Experiment gives unstrained CdSe (P63mc) a band gap of 1.7 eV (300 K). wurtzite CdSe (space group P63mc) (+1.6% biaxial strain in the (11-20) plane) was studied in LDA, where its calculated band gap equals 0.2 eV.
tetragonal TaPt<sub>2</sub> (space group I4/mmm) was studied in r²SCAN, where its calculated band gap equals 0.0 eV.
orthorhombic V<sub>2</sub>Nb<sub>2</sub>CN<sub>3</sub> (space group Amm2) was studied in HSE, where its calculated band gap equals 0.0 eV.
Within HISS+SOC, rhombohedral Zn<sub>4</sub>SnTe<sub>5</sub> (space group R-3m) is found to have a calculated band gap of 0.0 eV.
Experiment gives MgSe (zincblende, F-43m) a band gap of 4.0 eV. tetragonal MgSe (magnesium selenide) (space group P4<sub>2</sub>/mnm) was studied in HLE17, where its calculated band gap equals 3.7 eV.
Within r²SCAN, cubic LuSeCl (space group F-43m) is found to have a calculated band gap of 2.5 eV.
Within evGW0@r2SCAN, K4IClBr2 (space group I-4) is found to have a calculated band gap of 7.1 eV.
rhombohedral BaPbF<sub>6</sub> (barium hexafluoroplumbate) (space group R-3) was studied in HSE, where its calculated band gap equals 5.4 eV.
Experiment gives Si0.5Ge0.5 (alloy, amorphous) an optical gap of 1.45 eV (film, hydrogenated a-Si,Ge:H, about 50 at.% Ge, glow discharge, Tauc plot). SiGe (space group R-3m) was studied in GGA-PBEsol, where its calculated band gap equals 0.2 eV.
Within r²SCAN, tetragonal Hf<sub>4</sub>Pd (space group I4/mmm) (same cell size and shape as Ti<sub>4</sub>Pd) is found to have a calculated band gap of 0.0 eV.
Within HISS, GaVO4 (space group I41/a) is found to have a calculated band gap of 4.9 eV.
tetragonal MgNaAgSnS<sub>4</sub> (space group I-4) (under uniaxial strain of +2.4% in the [001] direction) was studied in HSE, where its calculated band gap equals 2.6 eV.
rhombohedral CdCN<sub>2</sub> (cadmium cyanamide) (space group R-3m) was studied in r²SCAN, where its calculated band gap equals 2.8 eV.
Within HSEsol, tetragonal Sc<sub>3</sub>Zn<sub>2</sub>Ga (space group P4/mmm) is found to have a calculated band gap of 0.0 eV.
tetragonal Ba<sub>2</sub>TiTaO<sub>6</sub> (space group P4/mmm) was studied in SCAN, where its calculated band gap equals 0.0 eV.
orthorhombic ordered Si<sub>0.5</sub>Ge<sub>0.125</sub>Sn<sub>0.375</sub> (space group Pmm2) (-0.8% (010) biaxial strain) was studied in HSE, where its calculated band gap equals 0.5 eV.
orthorhombic SrHg<sub>2</sub>O<sub>3</sub> (space group Immm) was studied in HSE, where its calculated band gap equals 0.0 eV.
Within HSE12, NaH2N (space group Cm) is found to have a calculated band gap of 3.8 eV.
Within TPSSh, orthorhombic ordered MgCl<sub>1.5</sub>Br<sub>0.5</sub> (space group Pmm2) is found to have a calculated band gap of 5.2 eV.
Al2AsSb (space group Pmn21) (at 6 GPa) was studied in DSH, where its calculated band gap equals 1.4 eV.
rhombohedral TlInO<sub>2</sub> (space group R-3m) was studied in HSE, where its calculated band gap equals 1.4 eV.
As measured, LaNbO4 (C2/c) has an optical gap of 4.35 eV (from a fit that allows for excitons, at an unstated temperature, by diffuse reflectance, on a powder). Within DD-r2SCANH, LaNbO4 (space group I41/a) is found to have a calculated band gap of 6.7 eV.
rhombohedral LaNiCuGa (space group R3m) (under uniaxial strain of -3% in the [1-100] direction) was studied in HSE, where its calculated band gap equals 0.0 eV.
Within optB86b-vdW, monoclinic ScSbSe<sub>3</sub> (space group P2<sub>1</sub>/m) (under uniaxial strain of -1% in the [100] direction) is found to have a calculated band gap of 0.6 eV.
Within rev-vdW-DF2, tetragonal TaMoIr<sub>2</sub> (space group I-4m2) (same cell size and shape as TaFeIr<sub>2</sub>) is found to have a calculated band gap of 0.0 eV.
Within HSE, hexagonal YRh<sub>3</sub>Sn<sub>2</sub> (space group P6mm) is found to have a calculated band gap of 0.0 eV.
tetragonal Ga<sub>2</sub>AlSb<sub>3</sub> (space group I-4m2) was studied in evGW0@r2SCAN, where its calculated band gap equals 1.3 eV.
Within HSE, monoclinic ordered In<sub>0.25</sub>Al<sub>0.75</sub>P<sub>0.5</sub>Sb<sub>0.5</sub> (space group Cm) is found to have a calculated band gap of 1.3 eV.
tetragonal AgTlTe (space group P4/nmm) was studied in M06-SX, where its calculated band gap equals 0.9 eV.
Within r²SCAN, trigonal CaNi<sub>4</sub>S<sub>2</sub>O<sub>6</sub> (space group P-3m1) is found to have a calculated band gap of 0.0 eV.
orthorhombic CaZrO<sub>3</sub> (calcium zirconate) (space group Cmcm) was studied in HISS+SOC, where its calculated band gap equals 5.5 eV.
Within GGA-PBEsol, AgSn2 (space group Fm-3m) (on the lattice of CuSn2) is found to have a calculated band gap of 0.0 eV.